compound	space group	system	method	remark	result	expt.
Sn2GeSiO8	C2/m	-	SevenNet-l3i5 (machine-learned potential)	-	lowest zone-center optical phonon frequency (negative if imaginary) 122.5 1/cm	-
SnSiSSe3	-	nanosheet, isotropic in-plane strain of +2.4%	GGA-PBEsol	doubtful	work function 5.73 eV	-
trigonal GeSi2C2Sn	No. 156	-	LAK	-	density of electronic states g(E) within roughly 0.2 eV on either side of the Fermi level 0.087 states/eV per atom	-
cubic trinickel aluminide	No. 225	under an applied pressure of 6 GPa	MACE-MPA-0 (machine-learned potential)	-	lowest zone-center optical phonon frequency (negative if imaginary) 191.6 1/cm	-
Zr3Si5C4Ge4	Pm	-	GGA-PBE	-	computed band gap 0.00 eV	-
orthorhombic SnOsSe	No. 31	-	GGA-PBE	doubtful	orientationally averaged effective hole mass (harmonic average) 1.094 m_0	-
orthorhombic MoZr2HfN4	No. 25	-	SevenNet-l3i5 (machine-learned potential)	-	atomic volume 11.7 A^3/atom	-
rhombohedral ZnK4CSe	No. 160	-	DFT-LDA	-	atomic volume 28.4 A^3/atom	-
monoclinic Sb7Br3	No. 12	-	PBE+D3(BJ)	-	formation energy from the elements -0.06 eV atom⁻¹	-
GaAlP2	P-4m2	+1.6% uniaxial strain along [100], other dimensions held	r²SCAN+D3(BJ)	-	E_strain 2.701 meV atom⁻¹; axial stress under uniaxial loading (tensile positive) 2.715 GPa	-
In4AlP5	R3m	-	GGA-PBEsol	-	formation energy from the elements -0.26 eV atom⁻¹	-
tetragonal Ni3Co3Fe2	No. 115	+1.5% isotropic strain within the (001) plane	MACE-MPA-0 (machine-learned potential)	-	E_strain 2.791 meV atom⁻¹; mean in-plane stress (negative in compression) 2.593 GPa	-
MoTeSe	-	nanosheet	GGA-PBE	-	formation energy from the elements -0.40 eV atom⁻¹	-
rhombohedral Sn2BiLiO6	No. 146	under an applied pressure of 6 GPa	GGA-PBEsol	-	atomic volume 12.0 A^3/atom	-
monoclinic Cr3Ti4N7	No. 12	-	SevenNet-l3i5 (machine-learned potential)	-	bulk modulus B0 224 GPa	-
trigonal Sn4S5Se3	No. 156	+2.4% isotropic strain within the (0001) plane	GLLB-SC	-	computed lowest direct bandgap 1.574 eV	unstrained SnS1.25Se0.75 (alloy, P-3m1): optical gap = 1.71 eV (300 K, piezoreflectance)